HSE06 run on Ge₃Si (R3m) finished: calculated direct band gap = 1.042 eV
M05-2X run on brookite (TiO₂), -1.6% strain applied along the [001] axis finished: calculated direct band gap = 7.365 eV [experiment: unstrained TiO2 (brookite, Pbca): band gap = 3.2 eV]
HSE06 run on Mg₄TeSe₃ (Pm3̄m), (111) in-plane biaxial strain of -1% finished: calculated direct band gap = 1.975 eV, strain energy per atom = 1.826 meV atom⁻¹, mean biaxial stress (tension positive) = -1.353 GPa
TPSSh run on Mg5S2Se3 (Imm2) finished: calculated direct band gap = 3.614 eV
DD-PBE0+SOC run on Lu₃LaSe₄F₄ (Imm2), constrained to the LaLu₃S₄F₄ lattice finished: calculated direct band gap = 2.522 eV
optB88-vdW run on MgPdF₆ (R3̄), constrained to the PdZnF₆ lattice finished: calculated direct band gap = 1.788 eV
r²SCAN run on FrAuS (Cmcm) finished: calculated direct band gap = 1.787 eV
WC run on WYN₃ (Pm), +2.4% biaxial strain parallel to (001), zero out-of-plane strain finished: calculated direct band gap = 1.075 eV
PBEsol run on TaBa₂ScO₆ (Amm2) (remark: doubtful: two programs disagree under PBEsol) finished: calculated direct band gap = 1.452 eV [experiment: TaBa2ScO6 (Fm-3m): band gap = 4.66 eV (powder, diffuse reflectance)]
HSE06 run on MgCaSeS (Amm2), -1.2% strain applied along the [010] axis finished: calculated direct band gap = 3.607 eV, strain energy per atom = 0.708 meV atom⁻¹, longitudinal stress in uniaxial tension (+) or compression (−) = -0.794 GPa
PBEsol run on RaGa2H6 (R3m) finished: calculated direct band gap = 2.583 eV
HSE06 run on RhLiRb₂Br₆ (P3̄m1), +3% strain applied along the [112̄0] axis finished: calculated direct band gap = 2.830 eV
M08-HX run on TiSi₃C₄ (P3m1), +1.6% strain applied along the [11̄00] axis finished: calculated direct band gap = 4.477 eV
HISS+SOC run on Na₂MgSiSe₄ (I4̄2m) finished: calculated direct band gap = 3.267 eV, harmonic average of the effective mass of holes over crystal directions = 1.047 m₀
HSE06 run on TlCs₄Br₅ (I4), +1% biaxial strain parallel to (001), zero out-of-plane strain finished: calculated direct band gap = 4.891 eV
HSE06 run on TlYGeCl₆ (P312), constrained to the YTlGeBr₆ lattice finished: calculated direct band gap = 4.824 eV
r²SCAN run on delafossite CuYO₂ (R3̄m), (112̄0) in-plane biaxial strain of +2% finished: calculated direct band gap = 2.959 eV
r²SCAN run on anti-La2O3-type Mg₃Sb₂, uniaxially strained by +1.5% along [0001], zero transverse strain finished: calculated direct band gap = 1.792 eV
HSE06 run on Al2NP (Pmc21), -1.5% uniaxial strain along [010] finished: calculated direct band gap = 1.699 eV
HSE06+D3(BJ) run on Sb2AsS2 (C2/m) finished: calculated direct band gap = 0.560 eV
HSE06 run on ZnMgS₂ (P4̄m2), (001) in-plane biaxial strain of +2% finished: calculated direct band gap = 3.537 eV
HSE06 run on orthorhombic LaInO3 (Pnma), -1.5% uniaxial strain along [100] finished: calculated direct band gap = 4.364 eV, strain energy per atom = 1.640 meV atom⁻¹, longitudinal stress in uniaxial tension (+) or compression (−) = -2.486 GPa
TPSSh run on Al2Te3 (Cc), at 2 GPa finished: calculated direct band gap = 2.078 eV [experiment: Al2Te3 (hexagonal, P63mc) at ambient pressure: band gap = 2.2 eV]
HSE06 run on Pb₃Sn₂Se₂Te₃ (R3m), -0.8% strain applied along the [11̄00] axis finished: calculated direct band gap = 0.586 eV
HSE06 run on orthorhombic NaBF₄, pressurized to 3 GPa finished: calculated direct band gap = 11.02 eV
r²SCAN run on Cd₃BeTe₄ (Amm2) finished: calculated direct band gap = 1.475 eV
HSE06 run on Ba2BiNbO6 (R-3), -2% biaxial strain in the (0001) plane finished: calculated direct band gap = 3.167 eV [experiment: Ba2BiNbO6 (double perovskite, R-3): smallest direct gap = 3.24 eV (film, UV-vis transmission and reflection)]
HSE06 run on Ga₂Sc₂LaN₅ (R3̄m) finished: calculated direct band gap = 1.602 eV
HSE06 run on Sn₄Sr₂Te₅S (C2/m) finished: calculated direct band gap = 0.995 eV
MS2 run on γ-H₄NBr (P4/nmm), +0.75% strain applied along the [100] axis finished: calculated direct band gap = 5.016 eV
PBE0-1/3 run on Pb₂SrSe₃ (P3̄m1) finished: calculated direct band gap = 2.417 eV
DD-PBE0 run on F (I4/m), pressurized to 0.5 GPa finished: calculated direct band gap = 12.80 eV